YAlGe [Cmcm] / DFT (r2SCAN) / intrinsic resistivity at 300 K: 18.3 micro-ohm cm
Ge2Te3 [P-31m] / Boltzmann equation in r2SCAN+rVV10 (remark: without scattering by electrons) / highest-to-lowest directional ratio of lattice thermal conductivity κl at 300 K obtained by solving the BTE with r2SCAN force constants: 2.53 / lowest directional κL at 300 K (r2SCAN, phonon BTE): 0.95 W/(m K) / average κ_lat (r2SCAN+vdW, 300 K, grain size 20 nm): 0.855 W/(m K)
chalcopyrite-type ZnGeP2 / DFT (r2SCAN) / compression modulus: 84 GPa [observed: bulk modulus 79 GPa (energy-dispersive x-ray diffraction in a diamond anvil cell)]
MgCd2Se2S (100) [Cmc21] / DFT (r2SCAN) / γ_surf: 0.36 J/m^2
Ta2Cr3Al [R-3m] / DFT (r2SCAN) / compression modulus: 229 GPa
Cs3VF8 [Cm] / r2SCAN+U / formation energy: -2.93 eV per atom
Np2NiIr3 [R-3m] / DFT (r2SCAN) / D_calc: 17.76 g/cm3 / energy above the lowest-energy combination of other phases: -36 meV atom⁻¹ / cohesion energy: 6.48 eV per atom / N(EF): 1.04 per eV per atom
YSbO4 [P-1] / hybrid DFT (HSE06) / phonon thermal conductivity along a at 300 K from the BTE with HSE06 force constants: 6.04 W/(m K) / b-axis lattice thermal conductivity at 300 K (HSE06, phonon BTE): 5.87 W/(m K) / lattice thermal conductivity along the c axis at 300 K (BTE, HSE06): 4.37 W/(m K) / κ-weighted median phonon MFP (HSE06, BTE, 300 K): 34.5 nm / Tr(κL)/3 of the isotope-pure crystal at 300 K from the phonon Boltzmann equation with HSE06: 5.49 W/(m K) / relative weight of the four-phonon channel in the scattering of phonons that carry heat, from HSE06-based Boltzmann transport at 300 K: 7.0 %
SrPt2As2 [P21/c] / r2SCAN+rVV10 / modulus of rigidity: 35 GPa / elastic modulus: 94 GPa
Cs2HgSe2 [I4/mmm] / hybrid DFT (HSE06) / computed minimum direct band gap: 2.70 eV / computed Eg^SOC: 2.55 eV / D_calc: 4.24 g/cm3 / energy above the lowest-energy combination of other phases: -74 meV atom⁻¹ [observed: Cs2HgSe2 (Pbam): band gap 2.9 eV (powder, diffuse reflectance), optical gap 2.9 eV (powder, diffuse reflectance onset)]
Y2O2Se [P-3m1] / DFT (r2SCAN) / volume: 17.3 Å^3/atom
GdCrO3 [Pnma] / DFT (r2SCAN) (remark: the magnetic order is undecided) / maximum local moment m_max: 6.85 μB / magnetic polarization J: 0.00 T / magnetic energy difference ΔE = E_other − EFM (lowest-energy other order): -31 meV per magnetic atom
Na2Zn3Al [R-3m] / DFT (r2SCAN) / computed Eg: 0.00 eV
Sr3Ag4Ga4 [Immm], (105) surface / DFT (r2SCAN) / WF: 3.20 eV
Pd6Ag5Ga [Immm] / DFT (r2SCAN) / formation energy: -0.21 eV per atom
CuIn2AsTe2 [Cm], carriers: electrons / hybrid DFT (HSE06) / effective mass m* of electrons along the axis of smallest mass from the HSE06 hybrid functional: 0.05 mₑ / me* (HSE06, heaviest direction): 0.06 mₑ / assured m*_DOS,e (HSE06): 0.05 mₑ / HSE06 conduction-band complexity factor: 0.9 / assured HSE06 conduction-band complexity factor: 0.9 / smallest HSE06 direct gap between the first and second conduction bands near the band edge: 1.78 eV